Computed values

Calculations on AuCuK2Cl6 in I4/mmm, No. 139 (+1.5% biaxial strain in the (001) plane) with DFT-r2SCAN yield an energy relative to the unstrained cell of 1.469 meV/atom and a mean in-plane stress, positive in tension of 0.733 GPa.
Calculations on Pb3CdS2SeTe in I4mm, No. 107 with PET-MAD-S 1.6 (machine-learned potential) yield a formation energy of -0.6 eV/atom.
With MACE-MPA-0 (machine-learned potential), we obtain for Al2W3Ti3C4 in P3m1, No. 156 (+1.6% uniaxial strain along [0001]) a volume of 12 Å³/atom.
With HISS, we obtain for Re2Nb2S7Te in Pm, No. 6 (+1.5% uniaxial strain along [010]) a calculated band gap of 1.1 eV.
Calculations on ordered CdS0.25Se0.75 in Pmm2, No. 25 with DFT-HSE06 yield an electron effective mass of 0.12 m_e.
Calculations on Ca2ZrSnPN3 in Pm with DFT-PBEsol yield a volume of 16 Å³/atom.
With LAK, we obtain for RhAlCu2 in Pmm2 (-1% biaxial strain in the (001) plane) a calculated band gap of 0.0 eV.
Experiment gives InAu3 (Pmmn) a volume of 17.98 Å³/atom (diffraction). With DFT-r2SCAN, we obtain for InAu3 in I4/mmm, No. 139 a volume of 18 Å³/atom.
With DFT-r2SCAN, we obtain for Al4InN2P3 in R3m, No. 160 (+2% biaxial strain in the (0001) plane, other dimensions held) an energy relative to the unstrained cell of 10.14 meV/atom and a mean in-plane stress, positive in tension of 4.615 GPa.
With DFT-PBEsol, we obtain for In4N2AsSb in Pmm2, No. 25 a lattice constant a of 3.836 Å, a lattice constant b of 8.026 Å, a lattice constant c of 5.794 Å, a density of 6.368 g/cm³ and a mean distance to the nearest neighbour of 2.344 Å.
Calculations on PtMnO4 in C2/m, No. 12 with rev-vdW-DF2 yield a volume of 11 Å³/atom.
With PBEsol+DMFT, we obtain for VN in I41md a largest lasting moment of a d shell in the paramagnet of 0.000 μB and a largest instantaneous moment of a d shell of 1.671 μB.
With DFT-r2SCAN, we obtain for FeScSb in P63mc, No. 186 a magnetic moment of 0.6 μB/atom.
Calculations on Ge2SnSiO8 in Pmmm, No. 47 (-1% uniaxial strain along [001]) with DFT-r2SCAN yield a longest distance from O to its first shell of neighbours of 1.990 Å and a mean transverse strain of 0.100 %.
With GW (G0W0 from HSE06), we obtain for C6H10O3 in P32, No. 145 a calculated band gap of 8.7 eV.
With DFT (LDA), we obtain for V2Hf2CN3 in Cmmm, No. 65 a density of states within about 0.2 eV of the Fermi level of 0.515 states/eV per atom.
Calculations on Rb2KCrI6 in P-3m1 with PBEsol+SOC yield a magnetic moment of 0.3 μB/atom.
Calculations on ZnCdHg4S2Se4 in Cm with revPBE0 yield a calculated band gap of 1.3 eV.
With MACE-MPA-0 (machine-learned potential), we obtain for SnGaZn2Co2 in Amm2, No. 38 a lowest optical phonon at the zone centre (negative if imaginary) of 59.70 cm⁻¹.
Calculations on MoCr4Hf2Ta in Pmmm, No. 47 with DFT-PBEsol yield a lowest optical phonon at the zone centre (negative if imaginary) of 69.56 cm⁻¹.
With B3PW91, we obtain for RbTlAg2Te2 in P-3m1 (on the lattice of RbKAg2Te2) a calculated band gap of 1.5 eV.
With PBEsol+DMFT, we obtain for RuCsO3 in R-3m, No. 166 a largest lasting moment of a d shell in the paramagnet of 0.266 μB, a largest instantaneous moment of a d shell of 1.617 μB and a mass enhancement of the quasiparticles of 1.256.
Calculations on Au3Ag6In2 in C2/m with DFT-PBEsol (remark: without LO-TO splitting) yield a highest zone-center phonon of 157 cm-1.
Calculations on TiPtNi2Si4 in Pm with DFT-PBEsol yield a density of states within about 0.2 eV of the Fermi level of 0.578 states/eV per atom.